Within LDA, Hf1 N3 Ti1 Zr1 (I4mm, No. 107) is found to have a computed energy gap of 0.00 eV.
BN (F-43m) was studied in GW (G₀W₀@PBE), where its computed energy gap equals 6.05 eV. When it is measured, the band gap is 6.4 eV (zincblende, 300 K).
wurtzite magnesium selenide (P6_3mc, No. 186) was studied in B3LYP, where its computed energy gap equals 4.09 eV. As measured, MgSe (zinc blende, F-43m) has a band gap of 4.05 eV (300 K).
Within PBEsol, Rh1 Ru3 (P-6m2, No. 187) is found to have a computed energy gap of 0.00 eV.
Within HSE06, galena (PbS) (Fm-3m) is found to have a computed energy gap of 0.79 eV. As measured, it has a band gap of 0.41 eV (bulk).
ordered ZnS0.5Te0.5 (P-4m2, No. 115) (+3.6% biaxial strain parallel to (001)) was studied in HSE06@PBE, where its computed energy gap equals 1.89 eV. Experimentally, unstrained ZnS0.5Te0.5 (alloy) has a band gap of 2.36 eV.
C11b Ti2Pd was studied in revPBE, where its computed energy gap equals 0.00 eV.
Within LAK, Al3 P1 Sb2 (I-4m2, No. 119) (under +3.38% shear between [001] and [100]) is found to have a computed energy gap of 1.38 eV.
Within HSE06@PBE, As2 Ca1 Mg2 (P-3m1, No. 164) ((0001) biaxial strain, ε_∥ = +1.5%, ε_⊥ = 0) is found to have a computed energy gap of 1.86 eV.
Within mBJ, zinc(II) selenide (ZnSe) is found to have a computed energy gap of 2.87 eV. When it is measured, the band gap is 2.58 eV (298 K).
Hf2Ge (I4/mcm) (-2.4% biaxial strain in the (001) plane) was studied in PBEsol, where its computed energy gap equals 0.00 eV. Experiment gives unstrained Hf2Ge (I4/mcm) a band gap of 0 eV (metallic, no gap).
Within AM05, Be2 Mg1 N2 (P-3m1, No. 164) (external pressure of 4.5 GPa) is found to have a computed energy gap of 4.06 eV.
C2 Nb1 Si1 (P6_3mc, No. 186) was studied in r²SCAN, where its computed energy gap equals 0.00 eV.
Within PBE, A15 Nb3Au is found to have a computed energy gap of 0.00 eV. Experiment gives it a band gap of 0 eV (a metal, no gap).
silicon carbide (SiC) (P3m1, No. 156) (-1% [1-100] uniaxial strain) was studied in PBEsol, where its computed energy gap equals 0.30 eV. In experiments on unstrained SiC (4H, P63mc), the band gap is 3.26 eV (below 5 K).
Within LDA, rock-salt MgS (Fm-3m) (at 10 GPa) is found to have a computed energy gap of 2.80 eV.
Within r²SCAN, cubic silver(I) oxide (Pn-3m, No. 224) (external pressure of 12 GPa) is found to have a computed energy gap of 0.43 eV. In experiments on Ag2O (Pn-3m) at ambient pressure, the band gap is 1.2 eV (300 K).
rock-salt PbTe (Fm-3m) was studied in HSE06, where its computed energy gap equals 1.10 eV. Experimentally, it has a band gap of 0.31 eV (cubic, 298 K).
antifluorite beryllium carbide (+0.8% biaxial strain parallel to (001)) was studied in GW (G₀W₀@PBE), where its computed energy gap equals 1.84 eV.
Within HSEsol, Cd2 P2 Sr1 (P-3m1, No. 164) (in the SrZn2P2 lattice) is found to have a computed energy gap of 1.48 eV.
Cu1 Mo1 (P4/mmm, No. 123) was studied in r²SCAN+SOC, where its computed energy gap equals 0.00 eV.
beta-cristobalite silicon dioxide (I-42d, No. 122) ((001) biaxial strain, ε_∥ = +3%, ε_⊥ = 0) was studied in HSE06@PBE, where its computed energy gap equals 7.49 eV. Experiment gives SiO2 (P3221) an optical gap of 8.5 eV (the onset of absorption, not the exciton's peak, at 80 K, by optical absorption, on a single crystal).
Mg1 Mo1 N2 (P6_3/mmc, No. 194) (-1% biaxial strain parallel to (0001)) was studied in PBEsol, where its computed energy gap equals 0.92 eV.
Within HSE06, B3As2Bi (P3m1) (on the lattice of B3As2Sb) is found to have a computed energy gap of 0.75 eV.